Calculated properties

- VPO5 [P42/mbc]: DFT-r2SCAN volume per atom 13 A^3/atom [experiment: VPO5 (Pnma): volume = 11.87 Å³/atom (diffraction)]